According to DFT (r2SCAN), Al2BGaN4 (Pm, monoclinic) has a lowest zone-center optical phonon frequency (negative if imaginary) of 178.5 1/cm, an average ε_∞ of 4.715 and a n_∞ (orientational average) of 2.171.
According to PET-OMAD-S (machine-learned potential), ScInN2 (Pmmn) has a bulk modulus B of 177 GPa.
According to DFT (PBEsol), Ti3InAl2 (P4/mmm) has a bulk resistivity at room temperature of 18.1 μΩ-cm.
At the hybrid DFT (HSE06) level, Rb2AuCuS2 (C2/m) (remark: without LO-TO splitting) shows a highest Γ-point phonon frequency of 394 1/cm.
According to DFT (PBEsol), Li2ThGeSe3S (Pm) has a bulk modulus B of 43 GPa.
According to HISS, MnO6Sn2Zn (R3, rhombohedral) has a net spin moment of 0.50 μ_B/atom.
At the DFT (r2SCAN) level, Au5Sn (C2/m, monoclinic) (remark: without LO-TO splitting) shows a highest Γ-point phonon frequency of 129 1/cm.
At the PBEsol+D3(BJ) level, nitrous oxide (Pnma, orthorhombic) (external pressure of 2 GPa) shows a volume of 12.8 Å3/atom.
At the DFT (PBEsol) level, lonsdaleite silicon (uniaxial strain ε = +0.5% along [0001]) (remark: without LO-TO splitting) shows a highest Γ-point phonon frequency of 502 1/cm. In experiments on unstrained Si (4-layer polytype, P63/mmc), the highest zone-centre phonon is 516 cm⁻¹ (powder, Raman at room temperature).
At the r2SCAN+rVV10+SOC level, NTi2Zr (Cmmm, orthorhombic) shows a volume of 15.0 Å3/atom.
According to DFT (LDA), R-phase bismuth ferrite ((10-10) in-plane biaxial strain of -2%) has a net spin moment of 0.00 μ_B/atom. In the lab, BiFeO3 (perovskite) shows a saturation moment per atom of 0.01 μB (in a saturating field, 5 K, weak ferromagnetism of canted antiferromagnet, epitaxial film, SQUID magnetometry).
At the rev-vdW-DF2 level, AlHSSi2 (P3m1, trigonal) shows a volume of 19.4 Å3/atom.
According to PET-OMAD-S (machine-learned potential), AsGa2Ti6 (P-62m, hexagonal) has a bulk modulus B of 121 GPa.
According to MACE-MPA-0 (machine-learned potential), Mg6NiPd4Pt (I4/mmm, tetragonal) (uniaxial strain ε = -0.8% along [001]) (remark: doubtful: it relaxed to a cell whose proportions differ from the given one's by over 8%) has a strain energy per atom of 0.124 meV per atom and a stress along the uniaxial loading direction (positive for tension) of -0.324 GPa.
At the DFT (PBEsol) level, Ba2O5RbTa (Immm, orthorhombic) (under biaxial strain of +1.6% in the (010) plane, other dimensions fixed) shows a calculated direct gap E_g,dir of 3.283 eV.
At the DFT (r2SCAN) level, NO2PbSb (Ima2, orthorhombic) (remark: without LO-TO splitting) shows a highest Γ-point phonon frequency of 833 1/cm.
At the DFT (r2SCAN) level, Mg2O6SiSn (R3, rhombohedral) shows a calculated energy gap of 4.36 eV.
According to DFT (r2SCAN), CaO2 (Pa-3) has a density of 2.994 g cm⁻³, an average nearest-neighbor distance of 1.788 angstrom, a cell length a of 5.428 angstrom and an average nearest-neighbor distance at the 6-coordinate Ca site of 2.361 angstrom. In experiments on CaO2 (I4/mmm), the density is 3.23 g/cm³.
According to MS2, AgCaSi2Zn (I-4m2, tetragonal) ((001) in-plane biaxial strain of -1.5%) has an electronic density of states near the Fermi level (within about 0.2 eV) of 0.185 states/eV per atom.
At the AM05 level, HgSnSe (Cmme) (at 1.5 GPa) shows an electronic density of states near the Fermi level (within about 0.2 eV) of 0.135 states/eV per atom.
At the MACE-MPA-0 (machine-learned potential) level, HgSe2Zn (Pna2_1, orthorhombic) shows a modulus of rigidity (Hill average) of 17.63 GPa, a Hill Young's modulus E_H of 47.08 GPa, a highest Γ-point phonon frequency of the simulation cell of 194.9 1/cm, a Poisson's ratio (Voigt–Reuss–Hill average) of 0.335, an isotropic aggregate V_P of 3.306 km s⁻¹ and a transverse wave speed c_T in a polycrystalline solid of 1.646 km s⁻¹.
According to r2SCAN+D4, Ba2Br2CN2 (C2/m, monoclinic) ((001) in-plane biaxial strain of -1%) has a lowest zone-center optical phonon frequency (negative if imaginary) of 61.19 1/cm, an average ε_∞ of 3.210 and a n_∞ (orientational average) of 1.792.
According to HISS, cobalt metaborate (C2/c, monoclinic) (remark: not the ground state; doubtful: the run may have ended in a false, metastable or unconverged electronic or spin state; without LO-TO splitting) has a highest Γ-point phonon frequency of 1201 1/cm.
According to DFT (r2SCAN), Ag2NiCu (P4/mmm) has a formation energy per atom of 0.23 eV/atom.
According to DFT (r2SCAN), Al4NiRh3 (P4/mmm, tetragonal) has a formation energy per atom of -1.03 eV/atom.
According to WC, InTi3Zn2 (Cmmm, orthorhombic) has an electronic density of states near the Fermi level (within about 0.2 eV) of 1.091 states/eV per atom, a spin polarization near the Fermi level of -2.16 % and a largest atomic spin magnetic moment of 0.114 μ_B.
According to DFT (LDA), Co2Sb2TiV (P-4m2, tetragonal) has an electronic density of states near the Fermi level (within about 0.2 eV) of 0.853 states/eV per atom, a spin polarization near the Fermi level of 83.11 % and a largest atomic spin magnetic moment of 0.938 μ_B.
According to DFT (PBEsol), La2RuRhGe2 (P-4m2) has a bulk modulus B of 80 GPa.
According to SevenNet-0 (machine-learned potential), CsKPF6 (P3m1) (remark: without LO-TO splitting) has a highest Γ-point phonon frequency of 760 1/cm.
At the DFT (PBEsol) level, MgLa2SiO6 (R-3) shows a bulk modulus B of 176 GPa.
At the DFT (r2SCAN) level, strontium hexafluorotitanate (R-3m, rhombohedral) (remark: doubtful: two programs disagree under PBEsol) shows a n_e − n_o of 0.041.
At the DFT (r2SCAN) level, InLuN2 (I4_1/amd, tetragonal) shows a lowest zone-center optical phonon frequency (negative if imaginary) of 117.7 1/cm, a κ_l,avg (300 K) of 12.71 W/m·K, a lattice contribution to the thermal conductivity normal to the c axis at 300 K of 12.18 W/m·K, a lattice thermal conductivity κ_L along c at 300 K of 13.77 W/m·K and an isotropic average of the lattice thermal conductivity tensor at 300 K in the absence of isotopic disorder of 12.72 W/m·K.